crystal, symmetry, system, method, cell volume per atom [Å3/atom], experiment
C4H12Ag2N4O8Pt, "P21/c, #14", at 2 GPa, HSE06+D3, 9.6, "C4H12Ag2N4O8Pt (P21/c) at ambient pressure: volume 10.39 Å³/atom (120 K, diffraction)"